Task: estimate the r2SCAN+SOC result for TiNbGeC (P63mc).
Answer: volume per atom 13.8 Å³ per atom

Task: estimate the GGA-PBEsol result for MgAu₂Ce (Fm3̄m).
Answer: volume per atom 21.2 Å³ per atom

Task: estimate the N12 result for NiCoIn₂Sb₂ (R3m) ((101̄0) biaxial strain, ε = -1%).
Answer: volume per atom 18.9 Å³ per atom

Q: What does HSE give for InAlLa₂Ca₄O₂ (I4/mmm)?
A: The volume per atom is 24.0 Å³ per atom.

Q: What does HSE give for CaMo2O4 (I41/amd) (+3.6% uniaxial strain along [100])?
A: The volume per atom is 12.3 Å³ per atom.

Q: What does PET-OMat-S (machine-learned potential) give for Ag2CdI4 (I-42m) (+2.4% biaxial strain in the (100) plane)?
A: The volume per atom is 41.2 Å³ per atom.

Task: estimate the GGA-PBEsol result for AuCs₂As (Cmcm) (at 6 GPa).
Answer: volume per atom 28.6 Å³ per atom

Task: estimate the PET-OMat-S (machine-learned potential) result for Cd₂AgTlF₄Cl₂ (I4mm) (at 1 GPa) (remark: doubtful: it relaxed to a cell whose proportions differ from the given one's by over 8%).
Answer: volume per atom 21.4 Å³ per atom

Task: estimate the r2SCAN+SOC result for Sb₃Se₂ (R3̄m) ((0001) biaxial strain, ε = -1.2%).
Answer: volume per atom 28.3 Å³ per atom

Q: What does HSE give for BiNi₂In₄Ag₂Sb₃ (C2)?
A: The volume per atom is 21.9 Å³ per atom.

Task: estimate the r²SCAN result for double perovskite strontium aluminum tantalate (Fm3̄m) (uniaxial strain ε = +1.2% along [001]).
Answer: volume per atom 11.9 Å³ per atom

Task: estimate the r²SCAN result for Ti3Se (Cmcm).
Answer: volume per atom 16.3 Å³ per atom

Q: What does HSE give for ZnCd₄SeTe₄ (I4̄m2) ((001) biaxial strain, ε = -2.25%)?
A: The volume per atom is 32.1 Å³ per atom.

Task: estimate the GGA-PBEsol result for BaCu2BP (I4mm).
Answer: volume per atom 17.1 Å³ per atom

Q: What does rev-vdW-DF2 give for bcc tellurium(VI) fluoride (Im3̄m) (remark: doubtful: two programs disagree under rev-vdW-DF2)?
A: The volume per atom is 19.5 Å³ per atom.

Q: What does BEEF-vdW give for Mn₃VGe₂C₂ (P3m1)?
A: The volume per atom is 11.4 Å³ per atom.

Task: estimate the HSE result for K₂TeBr₃Cl₃ (Cm).
Answer: volume per atom 33.8 Å³ per atom

Task: estimate the PET-MAD-S 1.6 (machine-learned potential) result for dicalcium cuprate (Immm).
Answer: volume per atom 12.4 Å³ per atom
In the lab, it shows a volume of 12.56 Å³/atom (diffraction).

Q: What does PET-MAD-S 1.6 (machine-learned potential) give for rock-salt MgS (Fm-3m)?
A: The volume per atom is 17.6 Å³ per atom.
In experiments on MgS (Fm-3m), the volume is 17.61 Å³/atom (diffraction).

Q: What does PET-OMat-S (machine-learned potential) give for ZnGa2STe3 (P1)?
A: The volume per atom is 29.2 Å³ per atom.

Q: What does GGA-PBEsol give for ScYCTe (P6̄m2)?
A: The volume per atom is 19.6 Å³ per atom.

Task: estimate the mBEEF result for ZrCo2P2 (P-3m1) (at 4.5 GPa).
Answer: volume per atom 13.4 Å³ per atom

Q: What does PET-OMAD-S (machine-learned potential) give for SnCdPbS₃ (P3m1)?
A: The volume per atom is 22.9 Å³ per atom.

Q: What does HSE give for HfMoGe2 (R-3m)?
A: The volume per atom is 18.0 Å³ per atom.

Task: estimate the PET-MAD-S 1.6+D3(BJ) (machine-learned potential) result for Hg₂MgCl₆ (C2/m).
Answer: volume per atom 24.5 Å³ per atom

Q: What does GGA-PBEsol give for AlPt₂CaSr (Imm2)?
A: The volume per atom is 22.0 Å³ per atom.

Task: estimate the BLYP result for Ir₂LaSiAs (I4mm).
Answer: volume per atom 19.5 Å³ per atom

Task: estimate the SCAN result for TiNbMo6 (P4/mmm).
Answer: volume per atom 15.8 Å³ per atom

Task: estimate the r²SCAN result for Mo₄TiNb₂ (R3m).
Answer: volume per atom 16.3 Å³ per atom

Task: estimate the GGA-PBEsol result for scheelite-type potassium tetraoxotechnetate(VII).
Answer: volume per atom 16.8 Å³ per atom
Measurements on KTcO4 (I41/a) find a volume of 16.99 Å³/atom (diffraction).

Task: estimate the CHGNet 0.3.0+D3(BJ) (machine-learned potential) result for niobium(III) nitride (I4₁md) ((001) biaxial strain, ε = +1.2%).
Answer: volume per atom 10.9 Å³ per atom
When unstrained NbN (Fm-3m) is measured, the volume is 10.57 Å³/atom (diffraction).

Q: What does HISS give for Au₄LaCa (Imm2)?
A: The volume per atom is 23.6 Å³ per atom.